Q: What does PET-OMAD-S (machine-learned potential) give for HgCd4SSe4 (space group R3m, no. 160)?
A: The average volume per atom is 27.6 Å3/atom.

Task: estimate the PBEsol result for TaWGeSi3 (space group P4mm, no. 99) (biaxial ε∥ = +1.6%, (100) plane).
Answer: average volume per atom 14.5 Å3/atom

Task: estimate the MACE-MPA-0+D3(BJ) (machine-learned potential) result for RbNa2SbO4 (space group I-42m, no. 121) (biaxial ε∥ = +1%, (001) plane).
Answer: average volume per atom 17.2 Å3/atom

Q: What does r2SCAN+D4 give for ZnPSe2S (space group P-1, no. 2)?
A: The average volume per atom is 22.0 Å3/atom.

Q: What does r2SCAN-L give for Al2Ru (space group P4/mmm, no. 123)?
A: The average volume per atom is 13.9 Å3/atom.

Task: estimate the MACE-MPA-0 (machine-learned potential) result for CsCl-type zirconium cobalt (remark: not the ground state).
Answer: average volume per atom 16.3 Å3/atom
As measured, it has a volume of 16.29 Å³/atom (diffraction).

Q: What does optPBE-vdW give for lanthanum monoxide (space group Fddd, no. 70)?
A: The average volume per atom is 25.3 Å3/atom.

Q: What does PBEsol give for TiMo2Zr6N3 (space group C2/m, no. 12)?
A: The average volume per atom is 16.3 Å3/atom.

Q: What does PBEsol give for BiInO3 (space group Cm)?
A: The average volume per atom is 15.9 Å3/atom.
In the lab, BiInO3 (Pna21) shows a volume of 13.99 Å³/atom (diffraction).

Task: estimate the r2SCAN result for magnesium hexafluorozirconate (space group Fm-3m, no. 225).
Answer: average volume per atom 15.9 Å3/atom

Task: estimate the HSE06 result for Ti3Rh2NiGaAl2 (space group Amm2).
Answer: average volume per atom 14.5 Å3/atom

Task: estimate the PBEsol result for Ta2CrIr (space group P4/mmm, no. 123).
Answer: average volume per atom 15.1 Å3/atom

Q: What does PBEsol give for HgZn4S5 (space group I-4, no. 82) (biaxial ε∥ = +1.6%, (001) plane)?
A: The average volume per atom is 20.5 Å3/atom.

Task: estimate the r2SCAN+rVV10 result for Zr2HfS2Se4 (space group P3m1, no. 156).
Answer: average volume per atom 24.5 Å3/atom

Q: What does r2SCAN give for Ta2AuZn (space group P4/mmm, no. 123)?
A: The average volume per atom is 16.5 Å3/atom.

Task: estimate the PBEsol+D3(BJ) result for HgTe (space group P42/mnm).
Answer: average volume per atom 36.3 Å3/atom
Experimentally, HgTe (F-43m) has a volume of 33.70 Å³/atom (diffraction).

Q: What does PBEsol give for PdCuAsSe (space group P4/nmm, no. 129)?
A: The average volume per atom is 21.6 Å3/atom.

Q: What does HSE06 give for Zn3HgS4 (space group P-43m, no. 215)?
A: The average volume per atom is 21.3 Å3/atom.

Task: estimate the LDA result for CsRbMg2P2 (space group P4mm, no. 99).
Answer: average volume per atom 26.3 Å3/atom

Task: estimate the vdW-DF-cx result for SrHfPtAs2 (space group I-4m2, no. 119).
Answer: average volume per atom 22.1 Å3/atom

Q: What does PBEsol give for LiIBr2 (space group P63/mmc)?
A: The average volume per atom is 30.3 Å3/atom.

Q: What does SevenNet-l3i5 (machine-learned potential) give for LaNi2AsN (space group Cmcm, no. 63)?
A: The average volume per atom is 14.8 Å3/atom.

Q: What does EAM (force field) give for WPt5 (space group P-62m, no. 189) (+1% uniaxial strain parallel to [1-100])?
A: The average volume per atom is 15.7 Å3/atom.

Q: What does GFN1-xTB (tight binding) give for 3R-MoSe2 (space group R3m) (remark: doubtful: it relaxed to a cell whose proportions differ from the given one's by over 8%)?
A: The average volume per atom is 20.2 Å3/atom.

Task: estimate the AM05 result for La2S2Se (space group Immm, no. 71).
Answer: average volume per atom 32.8 Å3/atom

Task: estimate the r2SCAN result for Ta2WNbC2 (space group Pm, no. 6).
Answer: average volume per atom 13.5 Å3/atom

Task: estimate the r2SCAN+D3(BJ) result for SiS2F5 (space group C2/m, no. 12).
Answer: average volume per atom 14.2 Å3/atom

Task: estimate the r2SCAN result for AgHf2Ti (space group P4/mmm, no. 123).
Answer: average volume per atom 19.5 Å3/atom

Task: estimate the r2SCAN result for TaPd3 (space group Fmmm, no. 69).
Answer: average volume per atom 15.2 Å3/atom
In experiments on TaPd3 (I4/mmm), the volume is 15.01 Å³/atom (diffraction).

Q: What does PET-OMat-S (machine-learned potential) give for double perovskite strontium aluminum tantalate (-1.2% uniaxial strain parallel to [001])?
A: The average volume per atom is 12.1 Å3/atom.

Task: estimate the vdW-DF2 result for LiLuS2 (space group R-3m).
Answer: average volume per atom 20.8 Å3/atom

Task: estimate the r2SCAN+D3(BJ) result for HfSn2S4Se2 (space group Cm) (+1.2% biaxial strain in the (001) plane).
Answer: average volume per atom 24.5 Å3/atom